| compound | space group | functional | result | measured |
|---|---|---|---|---|
| Au2ZrTe3 | C2/m | r²SCAN+rVV10 | K0 48 GPa | - |
| CuTa2S4 | P3m1 | r²SCAN+rVV10 | interband ε2 at 3 eV 8.3; interband ε2 at 5 eV 10 | - |
| PrCoGa | Pnma | r²SCAN | NN Co–Ga separation 2.50 angstrom; NN Pr–Co separation 2.94 angstrom | - |
| SrCa4Rh2 | Ima2 | r²SCAN | Sr-4d N(EF) per eV per Sr atom 0.61; Ca-3d N(EF) per eV per Ca atom 0.36; Rh-4d N(EF) per eV per Rh atom 0.21 | - |
| Ti5FeSb2 | I4/mcm | r²SCAN | shear elastic modulus 60.2 GPa; tensile modulus 155 GPa; Poisson's ratio 0.29; mass density 6.43 g/cm3; bulk modulus (K) 122 GPa; universal anisotropic index 0.62 | - |
| CsLi2Cd2Cl7 | I4/mmm | r²SCAN+rVV10 | Vzz(Cs) -1.53 ×10²¹ V/m²; EFG asymmetry (Cs) 0.00; magnitude of the Cs quadrupole coupling constant 0.127 MHz; highest Cs NQR frequency 0.027 MHz; Vzz(Li) -0.039 ×10²¹ V/m²; EFG asymmetry (Li) 0.00 | - |
| CsCuInP6O18 | P-1 | r²SCAN+U | formation energy per atom -2.31 eV/atom | - |
| ThSb | Fm-3m | r²SCAN+rVV10 | centroid of the occupied Sb 5p PDOS (EF = 0) -3.04 eV | - |
| Y12In3Al | P4/mmm | r²SCAN | stiffness coefficient c11 85.4 GPa; stiffness coefficient c12 30.8 GPa; stiffness coefficient c13 30.8 GPa; stiffness coefficient c33 85.2 GPa; stiffness coefficient c44 34.4 GPa; stiffness coefficient c66 34.5 GPa | - |
| BaGaB4O8(OH)·H2O | P-1 | r²SCAN | volume per atom 10.8 Å³/atom | volume 10.69 Å³/atom (293 K, diffraction) |
| Sc2InSn | P4/mmm | r²SCAN | mean Sc spin magnetic moment including the spin polarization it induces 0.63 μ_B | - |
| RhV2Se4 | C2/m | r²SCAN | formation energy per atom -0.82 eV/atom | - |